At the PET-OMat-S (machine-learned potential) level, Si4Ta4Ti3Zr in C2/m, No. 12 shows a shear modulus (VRH average) of 87.81 GPa, an E_VRH of 222.7 GPa, a highest Gamma-point phonon wavenumber of the calculated cell of 410.7 cm-1, a mixing enthalpy with respect to I4/mmm TaTiSi and I4/mmm TaZrSi of 9.276 meV per atom, a Poisson's ratio (Voigt–Reuss–Hill average) of 0.268 and a longitudinal sound velocity v_l (polycrystalline) of 5.505 km s⁻¹. At the PET-OMat-S (machine-learned potential) level, Cr7Ge in Pm-3 (+1% biaxial strain in the (001) plane) shows a lowest q = 0 optical phonon frequency ν_opt (minus sign if imaginary) of 146.8 cm-1. According to HLE16, BaSr2S3 in Immm has a calculated min. direct gap of 2.992 eV. According to PBEsol, HfTe4Ti in Imm2, No. 44 has a calculated energy band gap of 0.00 eV. At the PET-OMat-S (machine-learned potential) level, PbSn4SeTe4 in I4mm shows a mean atomic volume of 32.8 Å³ per atom. At the MACE-MPA-0 (machine-learned potential) level, MoSi6TiZr in P2, No. 3 shows a mean atomic volume of 14.7 Å³ per atom. At the PET-MAD-S 1.6 (machine-learned potential) level, PtSnS in Pca21 shows a lowest q = 0 optical phonon frequency ν_opt (minus sign if imaginary) of 88.28 cm-1, a lattice thermal conductivity (κ_xx + κ_yy + κ_zz)/3 at room temperature of 15.33 W/m·K and a directionally averaged lattice thermal conductivity at room temperature without isotope scattering of 15.91 W/m·K. According to r²SCAN+SOC, Si2Ta3Zr in Fmm2, No. 42 has a calculated energy band gap of 0.00 eV. At the r²SCANh level, MgHgS2 in I-42d shows a mean atomic volume of 24.1 Å³ per atom. According to HSE06, AlCInSc2 in P4/mmm, No. 123 has an average DOS within approximately ±0.2 eV of the Fermi level of 0.113 states/eV per atom. According to HSE06, La2O6SnSr in R3, No. 146 (at a pressure of 4 GPa) has a calculated energy band gap of 5.32 eV. At the MS1 level, SrMgZn in P4/nmm (remark: doubtful: it includes the strain energy of another functional's geometry) shows an E_form of -0.16 eV/atom. According to r²SCAN+D3(BJ)-ATM, MoNbP3V in R3, No. 146 (+0.8% equibiaxial strain in (0001)) has a mean atomic volume of 14.6 Å³ per atom. According to MACE-MPA-0 (machine-learned potential), C5Ta6 in C2/m, No. 12 has an E_form of -0.68 eV/atom. According to PBEsol, Sr2CuO3 (distrontium copper trioxide) in Immm, No. 71 (+1% uniaxial deformation along [001]) has a mean atomic volume of 14.2 Å³ per atom. As measured, unstrained Sr2CuO3 (Immm) has a volume of 14.54 Å³/atom (diffraction). According to AM05, MoGaSb in I4mm has an average DOS within approximately ±0.2 eV of the Fermi level of 0.220 states/eV per atom, an average v_F of 3.492 10⁵ m/s, an intraband plasma frequency ω_p (isotropic average) of 1.926 eV, an in-plane Drude plasma frequency of 1.765 eV, a Drude plasma energy ħω_p along the c axis of 2.214 eV and a product of resistivity and electron mean free path, averaged over directions of 53.79 10⁻¹⁶ Ω m².